## monoclinic As4Te3S3 (#8)
r2SCAN+D3(BJ) results
calculated minimum direct energy gap: 0.926 eV

## monoclinic Ga3B2As4Sb (#8), on the lattice of In3B2As4Sb
GW (G₀W₀@r2SCAN) results
calculated minimum direct energy gap: 0.761 eV

## trigonal La2STeH2 (#164)
DFT-HSE06 results
remark: doubtful
calculated minimum direct energy gap: 2.498 eV

## triclinic ZnSc3AsTe4 (#1)
r2SCANh results
calculated minimum direct energy gap: 2.344 eV

## monoclinic Na2ZnSiS4 (#7), on the lattice of Ag2ZnSiS4
r2SCANh results
calculated minimum direct energy gap: 4.958 eV

## Ge4SeTe3 (Pm), +1.6% uniaxial strain along [100], other dimensions held
LDA (VWN) results
calculated minimum direct energy gap: 0.470 eV

## HgBr2 (Cmc21)
HSE06@PBE results
calculated minimum direct energy gap: 3.340 eV
measured: band gap = 3.6 eV

## triclinic C18H10Cl2O2S2 (#2), -1.2% uniaxial strain along [100]
HSE06+D3(BJ) results
calculated minimum direct energy gap: 2.025 eV
measured: unstrained C18H10Cl2O2S2 (P-1): optical gap = 2.08 eV (295 K, optical spectroscopy)

## MgIn2Se2Te2 (C2), -2.4% biaxial strain in the (001) plane
GW (G₀W₀@HSE06) results
calculated minimum direct energy gap: 2.240 eV

## monoclinic Cu4Cd2SnSiS2Se6 (#8), +1% uniaxial strain along [001]
vdW-DF3-opt1 results
remark: doubtful: the gap is so narrow that the bands may be crossed or inverted
calculated minimum direct energy gap: 0.036 eV

## C6H20Cl2N2O10 (C2/c), at 3 GPa
r2SCAN+D3(BJ) results
calculated minimum direct energy gap: 6.589 eV

## trigonal Hf2SnS4Se2 (#156)
r2SCAN+rVV10 results
calculated minimum direct energy gap: 1.630 eV